* tetragonal K2Ca2AsSb (P4mm): PBE elastic constant C33 32.61 GPa, elastic constant C44 6.57 GPa, Poisson's ratio (Hill average) 0.283, longitudinal speed of sound in a polycrystal 3.544 km/s, transverse speed of sound in a polycrystal 1.950 km/s, elastic Debye temperature 194.5 K
* rock-salt lanthanum monoarsenide (Fm-3m): PET-MAD-S 1.6 (machine-learned potential) (remark: without LO-TO splitting) highest zone-center phonon frequency 135 cm-1
* tetragonal Y3Si6N11 (P4bm), under 9 GPa pressure: PBEsol calculated band gap 3.0 eV
* trigonal Sn2Re2S7Se (P3m1): PBE+D3(BJ) formation energy -0.3 eV/atom
* monoclinic zinc metaphosphate (Cc), -1% strain applied along the [100] axis: PBEsol mean electron effective mass 0.51 m_e
* orthorhombic MoGeSi (Cmmm), +2.4% strain applied along the [001] axis: PBE calculated band gap 0.0 eV
* Cu (Fm-3m): LDA density of states within about 0.2 eV of the Fermi level 0.279 states/eV per atom, mean Fermi velocity 11.48 10⁵ m/s, shear modulus (Hill average) 71.48 GPa, Young's modulus (Hill average) 191.7 GPa, elastic constant C11 247.7 GPa, elastic constant C12 177.8 GPa; vs lab value: shear modulus 46 GPa (298 K, annealed), Young's modulus 117 GPa (fcc), C11 170 GPa (fcc, single crystal, 298 K), C12 121 GPa (fcc, single crystal, 298 K)
* rhombohedral CsLiClBr (R3m), under 0.5 GPa pressure: PBE mean electron effective mass 0.42 m_e
* trigonal NbSiC2 (P3m1): r2SCAN formation energy -0.1 eV/atom
* tetragonal InGa2AlAs4 (P-4m2), -3.6% strain applied along the [100] axis: PBEsol lowest optical phonon at the zone centre (negative if imaginary) 47.87 cm⁻¹
* cubic VFe (Pm-3m): CHGNet 0.3.0 (machine-learned potential) longitudinal speed of sound in a polycrystal 5.925 km/s, transverse speed of sound in a polycrystal 2.001 km/s, elastic Debye temperature 295.7 K
* scheelite-type potassium tetraoxotechnetate(VII), under 6 GPa pressure: PBE volume 15 Å³/atom; vs lab value: KTcO4 (I41/a) at ambient pressure: volume 16.99 Å³/atom (diffraction)